- Ag3VTe4 (space group P-43m, no. 215): HSE06 calculated band-gap energy 1.28 eV
- NaSr2CsCl6 (space group R3, no. 146): TPSS (remark: doubtful: it includes the strain energy of another functional's geometry) formation energy from the elements -2.29 eV per atom
- CuAl4InO8 (space group R3m): SevenNet-0 (machine-learned potential) C44 68.17 GPa, Poisson's ratio (Voigt–Reuss–Hill average) 0.320, aggregate compressional wave velocity VP 7.726 km s⁻¹, vt (polycrystal) 3.974 km s⁻¹, ΘD (elastic) 607.7 K
- tungsten dinitride (space group P-6m2, no. 187): HSE06 average volume per atom 9.4 Å³ per atom; vs experimental value: WN2 (R-3m): volume = 13.18 Å³/atom (diffraction)
- strontium zirconate (space group R3c, no. 161): PBEsol (remark: without LO-TO splitting) top zone-centre optical mode 790 cm⁻¹
- K2NaIBr2 (space group Immm, no. 71): PBEsol orientationally averaged effective hole mass (harmonic average) 1.141 m_e, shear modulus (VRH average) 8.13 GPa, Young's modulus (Voigt–Reuss–Hill average) 20.74 GPa, largest normal-mode wavenumber at the simulation cell's Brillouin-zone center 132.4 cm⁻¹, mixing enthalpy with respect to Immm K2NaI3 and Immm K2NaBr3 6.366 meV/atom, Poisson's ratio (Voigt–Reuss–Hill average) 0.276
- TiCr5 (space group C2/m): PBEsol average volume per atom 11.8 Å³ per atom
- Rb2CdCl2Br2 (space group I4/mmm, no. 139): PBEsol calculated band-gap energy 2.85 eV
- Sc2ZnSnN4 (space group Pm, no. 6): PBEsol CBM effective mass 0.18 m_e
- Sr2AgSb (space group R-3m): r2SCAN lowest zone-centre optic mode frequency (negative when imaginary) 61.40 cm⁻¹
- TiAgZn2 (space group Fm-3m, no. 225): PBEsol average DOS within approximately ±0.2 eV of the Fermi level 0.621 states/eV per atom, average electron speed at the Fermi level 3.340 10⁵ m/s
- Sc2AsS (space group C2/m, no. 12): r²SCAN-L average volume per atom 19.1 Å³ per atom
- Hf3ZrC4 (space group Pmmm, no. 47): PET-OMAD-S (machine-learned potential) shear modulus (VRH average) 153.6 GPa, Young's modulus (Voigt–Reuss–Hill average) 374.9 GPa, Poisson's ratio (Voigt–Reuss–Hill average) 0.220, aggregate compressional wave velocity VP 6.149 km s⁻¹, vt (polycrystal) 3.683 km s⁻¹, ΘD (elastic) 524.6 K
- Nb2PdSi2 (space group Immm, no. 71): r2SCAN lattice parameter along the a axis 3.770 Å, unit cell dimension b 5.224 Å, unit-cell parameter c 7.724 Å, mass density 7.608 g/cm³, average nearest-neighbor distance 2.486 Å, smallest first-neighbour distance of niobium 2.694 Å
- SrCaO4 (space group P2/c, no. 13): LDA orientationally averaged effective hole mass (harmonic average) 1.467 m_e
- Ti2V (space group P-3m1, no. 164): r2SCAN average volume per atom 15.7 Å³ per atom